monoclinic ordered Sn0.5Si0.5O2 [Pc] | r²SCAN | lattice constant a: 5.261 Å | lattice constant b: 7.659 Å | lattice constant c: 4.908 Å | density: 3.544 g/cm³ | mean distance to the nearest neighbour: 1.725 Å | β of the conventional cell: 92.57 °
HfP [Fm-3m], (001) surface, 15.7 Å film | r²SCAN (remark: doubtful: it includes the strain energy of another functional's geometry) | surface energy: 0.83 J/m²
monoclinic NbAs2 [C2/m] | PET-MAD-S 1.6 (machine-learned potential) | volume: 18.4 Å³ per atom [measured: volume 18.01 Å³/atom (295 K, diffraction)]
CuPt-type In0.5Al0.5P | PBE | lattice constant a: 4.051 Å | lattice constant c: 19.84 Å | density: 3.598 g/cm³ | mean distance to the nearest neighbour: 2.427 Å | mean distance from In to its 4 nearest neighbours: 2.540 Å
hexagonal InS [P63/mmc] | PBE+D3(BJ) | volume: 26.4 Å³ per atom [measured: InS (Pnnm): volume 23.29 Å³/atom (diffraction)]
orthorhombic Hf4WC5 [Immm] | PET-MAD-S 1.6 (machine-learned potential) | volume: 11.9 Å³ per atom
orthorhombic PtNiAl2 [Pmn21] | SevenNet-0 (machine-learned potential) | energy of formation: -0.82 eV per atom
monoclinic Sb2SSeTe [Pm], 2D slab, 2 layers | PBE+D3(BJ) | hole mass (harmonic mean over directions): 1.287 m_e
NiAu [R-3m], (10-10) surface, 4.1 Å film | EAM (force field) | surface energy: 1.35 J/m²
B2 ScCu, substitutional W impurity at the Sc site (W_{Sc}), 1 in 16 | PBE | lattice constant a: 3.242 Å | mean distance from the doped site to its 8 nearest neighbours: 2.676 Å | change in volume per atom: -1.490 %
tetragonal ordered Cd0.5Zn0.5S [P-4m2], substitutional Al impurity at the Cd site (Al_{Cd}), 1 in 8 | r²SCAN | lattice constant a: 3.965 Å | lattice constant c: 5.672 Å | mean distance from the doped site to its 4 nearest neighbours: 2.292 Å | change in volume per atom: -0.197 %
monoclinic KY2AgO4(010) slab [C2/m], 3.4 Å film | PBE | electron affinity: 1.68 eV
cubic K2TaBiO6 [Fm-3m] | r²SCAN | highest zone-centre vibration of the computed cell: 841.0 cm⁻¹
TlAlSSe [R3m], (11-20) surface, 3.7 Å film | PBEsol | mean distance to the nearest neighbour: 2.535 Å | distance between the film's outermost nuclei: 2.349 Å | shortest distance between two atoms: 2.280 Å
rhombohedral Y2ScInN4 [R3m], substitutional C impurity at the N site (C_{N}) (next to 3 In and 3 Y), 6.25% C | PBEsol (remark: doubtful) | net spin moment of the cell: 0.149 μB | largest spin moment on one atom: 0.032 μB
rhombohedral Al4P2AsSb [R3m] | PBE0 | calculated widest gap near the Fermi level: 1.656 eV | calculated gap between filled and empty levels: 1.656 eV